First-principles data

DFT-PBEsol predicts that RaB2PbO6 (R-3, #148) (remark: doubtful) has a computed widest gap near the Fermi level of 2.334 eV.
DFT-HSE06 predicts that chalcopyrite ZnSiP2 (I-42d) has a computed widest gap near the Fermi level of 2.007 eV and a computed gap between filled and empty levels of 2.007 eV. Experimentally, ZnSiP2 (I-42d) has a band gap of 2.17 eV (chalcopyrite).
HLE17 predicts that a freestanding sheet of WTe2 has a computed widest gap near the Fermi level of 0.980 eV and a computed gap between filled and empty levels of 0.980 eV.
DFT-HSE06 gives Sn2CaBaO6 (Pmn2_1, #31) a computed widest gap near the Fermi level of 3.412 eV and a computed gap between filled and empty levels of 3.412 eV.
DFT-PBEsol predicts that As substituting for Si in akimotoite (MgSiO3) (R-3) (1 in 8) has a computed widest gap near the Fermi level of 2.905 eV and a computed gap between filled and empty levels of 0.238 eV. In experiments on undoped MgSiO3 (enstatite, Pbca), the band gap is 8.8 eV (300 K, normal-incidence specular reflectance).
DFT-HSE06 gives a neutral indium-on-gallium antisite (site 1 of 3) in Ga5InP6 (R3, #146) (24-atom simulation cell) a computed widest gap near the Fermi level of 2.119 eV and a computed gap between filled and empty levels of 2.119 eV.
DSH gives ZnBa2O3 (C2/c, #15) a computed widest gap near the Fermi level of 5.731 eV and a computed gap between filled and empty levels of 5.731 eV.
DD-r2SCANH predicts that a neutral Be-on-Mg antisite in MgBeZn2O4 (I-42m) (40-atom cell) has a computed widest gap near the Fermi level of 5.107 eV and a computed gap between filled and empty levels of 5.107 eV.
DFT-HSE06 gives hexagonal perovskite Nb4Ba5O15 a computed widest gap near the Fermi level of 4.152 eV and a computed gap between filled and empty levels of 4.152 eV. As measured, Nb4Ba5O15 (P-3m1) has a band gap of 3.59 eV (powder, UV-vis diffuse reflectance).
PBE0 predicts that ZnCu2O4 (I4_1/amd, #141) (remark: not the ground state; doubtful) has a computed widest gap near the Fermi level of 2.375 eV and a computed gap between filled and empty levels of 2.375 eV.
PBE0 predicts that KRbCl2 (Fm-3m, #225) has a computed widest gap near the Fermi level of 7.042 eV and a computed gap between filled and empty levels of 7.042 eV.
DFT-HSE06 predicts that NaC2O2 (P2_1/c, #14) has a computed widest gap near the Fermi level of 4.081 eV and a computed gap between filled and empty levels of 4.081 eV.
DFT-r2SCAN gives a rubidium-for-francium substitution in MgLiFrTe2 (I-4m2, #119) (sublattice concentration 1/5) a computed widest gap near the Fermi level of 2.911 eV and a computed gap between filled and empty levels of 2.911 eV.
PBEsol+D3 predicts that a potassium-for-strontium substitution in SnLa2SrO6 (R-3, #148) (sublattice concentration 1/4) has a computed widest gap near the Fermi level of 3.693 eV and a computed gap between filled and empty levels of 0.000 eV.
AK13 gives a neutral sulfur vacancy (site 4 of 8) in Pt2Sn3S8Se2 (P3m1, #156) (60-atom simulation cell) a computed widest gap near the Fermi level of 0.577 eV and a computed gap between filled and empty levels of 0.577 eV.
HISS+SOC predicts that a zinc-for-cadmium substitution (site 1 of 2) in HgCdSSe (Pm, #6) (sublattice concentration 1/8) has a computed widest gap near the Fermi level of 1.209 eV and a computed gap between filled and empty levels of 1.209 eV.
optB88-vdW gives a ruthenium-for-molybdenum substitution in scheelite-type MoBaO4 (I4_1/a, #88) (sublattice concentration 1/8) a computed widest gap near the Fermi level of 1.843 eV and a computed gap between filled and empty levels of 0.625 eV. As measured, undoped MoBaO4 (scheelite, I41/a) has an optical gap of 4.3 eV (powder, solid-state synthesis at 900 C, crystallite size 154 nm, UV-Vis absorption).
DD-RSH-CAM gives neutral interstitial oxygen in ThK4O4 (C2/m, #12) (27-atom simulation cell) (remark: doubtful) a computed widest gap near the Fermi level of 2.641 eV.
r2SCAN0+SOC predicts that a lead-for-silicon substitution (site 5 of 6) in Si3Ge2Sn (Pm, #6) (sublattice concentration 1/12) has a computed widest gap near the Fermi level of 1.167 eV and a computed gap between filled and empty levels of 1.167 eV.
DFT-PBEsol gives a nickel-for-magnesium substitution (site 1 of 2) in WCoMg2O6 (R3, #146) (sublattice concentration 1/8) (remark: doubtful) a computed widest gap near the Fermi level of 0.339 eV.
DFT-HSE06 gives a barium-for-cesium substitution in K2Rb3CsAs2 (P3m1, #156) (sublattice concentration 1/4) a computed widest gap near the Fermi level of 0.392 eV and a computed gap between filled and empty levels of 0.000 eV.
DFT-PBEsol predicts that Ru substituting for Zn in orthorhombic ZnSiN2 (Pna21) (25% Ru) (remark: doubtful: the moment doesn't fit the electron count, so bands are partly filled on this k-mesh) has a computed widest gap near the Fermi level of 0.894 eV and a computed gap between filled and empty levels of 0.000 eV.
WC gives a neutral cesium vacancy in Bi2MgSrCs2 (P-4m2, #115) (24-atom simulation cell) a computed widest gap near the Fermi level of 0.632 eV and a computed gap between filled and empty levels of 0.000 eV.
DFT-r2SCAN gives a neutral bromine vacancy in CrKCs2Br6 (Fm-3m, #225) (30-atom simulation cell) (remark: doubtful) a computed widest gap near the Fermi level of 0.615 eV.
GW (G0W0@r2SCAN) predicts that a neutral oxygen vacancy (next to 1 Ge and 2 Sn) in Sn2HfGeO8 (P-4m2, #115) (24-atom simulation cell) has a computed widest gap near the Fermi level of 2.831 eV and a computed gap between filled and empty levels of 2.831 eV.
DFT-PBEsol gives an arsenic-for-antimony substitution in CaCsSbBr6 (P312, #149) (25% As-doped) a computed widest gap near the Fermi level of 3.036 eV and a computed gap between filled and empty levels of 3.036 eV.
GW (G0W0@r2SCAN) predicts that a bromine-for-chlorine substitution (site 1 of 2) in GaCuCl2I2 (P1, #1) (sublattice concentration 1/12) has a computed widest gap near the Fermi level of 3.826 eV and a computed gap between filled and empty levels of 3.826 eV.
HSE06+D3(BJ) gives a neutral indium vacancy (site 5 of 7) in GaIn7Se7S (Pm, #6) (32-atom simulation cell) a computed widest gap near the Fermi level of 0.970 eV and a computed gap between filled and empty levels of 0.000 eV.
DFT-HSE06 gives a beryllium-for-magnesium substitution in wurtzite-derived Mg2PN3 (sublattice concentration 1/16) a computed widest gap near the Fermi level of 5.192 eV and a computed gap between filled and empty levels of 5.192 eV. When undoped Mg2PN3 (Cmc21) is measured, the optical gap is 5.0 eV (at an unstated temperature, by diffuse reflectance spectroscopy).
BLYP predicts that a chlorine-for-sulfur substitution in Zn4SSe2Te (Cm, #8) (sublattice concentration 1/4) has a computed widest gap near the Fermi level of 1.116 eV and a computed gap between filled and empty levels of 0.000 eV.
DFT-HSE06 predicts that Al3In2N5 (C2, #5) has a computed widest gap near the Fermi level of 3.024 eV and a computed gap between filled and empty levels of 3.024 eV.
DFT-HSE06 gives a freestanding sheet of TiS2I2 a computed widest gap near the Fermi level of 1.778 eV and a computed gap between filled and empty levels of 1.778 eV.